Simulation summary

r2SCAN meta-GGA run on AlGa2InAs4 (space group Amm2) finished: volume = 24 A^3/atom
r2SCAN meta-GGA run on SnIrTe (space group P21/c), (001) in-plane biaxial strain of -4.5%, no out-of-plane cell relaxation finished: mean in-plane stress (negative in compression) = -17.23 GPa
r²SCAN+SOC run on GeSb2Se2Te2 (space group R-3m), (10-10) in-plane biaxial strain of +2% finished: volume = 28 A^3/atom
GGA-PBEsol run on Pd4Al3 (space group Immm) finished: transverse sound velocity v_t of the polycrystalline aggregate = 2.370 km s⁻¹, Θ_D (elastic) = 326.6 K
HSE06 hybrid DFT run on Zn3Be2S4Se (space group I-4m2), [100], [001] shear strain component = +1.2% finished: calculated E_g = 3.9 eV
SevenNet-l3i5 (machine-learned potential) run on ScZrInGa (space group P4mm) (remark: doubtful: it relaxed to a cell whose proportions differ from the given one's by over 8%) finished: formation energy per atom = -0.5 eV atom⁻¹
r2SCAN meta-GGA run on ScZrY2P2 (space group Immm), (001) in-plane biaxial strain of +0.8% finished: longest center-to-vertex distance in the Sc coordination polyhedron = 2.873 angstrom, strain perpendicular to the (001) plane = -0.501 %
GGA-PBEsol run on AlCuCa (space group P-6m2) finished: polycrystalline longitudinal elastic wave velocity v_l = 4.819 km s⁻¹, transverse sound velocity v_t of the polycrystalline aggregate = 2.522 km s⁻¹, Θ_D (elastic) = 305.9 K
HSE06 hybrid DFT run on BiGaMg2O6 (space group R3), (10-10) in-plane biaxial strain of -3% finished: calculated E_g = 3.0 eV
TASK run on GaAlIn2S2TeSe (space group Pm) finished: electron effective mass = 0.39 m0
HSE06 hybrid DFT run on GaCu2Ti (space group Fm-3m) (remark: doubtful: it includes the strain energy of another functional's geometry) finished: formation energy per atom = -0.3 eV atom⁻¹
GGA-PBEsol run on ordered Sn0.375Ge0.375Si0.25 (space group P3m1) finished: formation energy per atom = 0.1 eV atom⁻¹
r²SCAN+rVV10 run on 3R-WS2 (space group R3m), +0.5% uniaxial strain along [11-20] finished: volume = 18 A^3/atom; vs experimental value: unstrained WS2 (R3m): volume 17.74 Å³/atom (diffraction)
GGA-PBEsol run on SnMgPAs (space group I212121) finished: volume = 26 A^3/atom
DFT-LDA run on LiKS (space group P63/mmc) finished: volume = 21 A^3/atom
r2SCAN meta-GGA run on cerium oxytelluride (space group P-3m1) finished: formation energy per atom = -3.2 eV atom⁻¹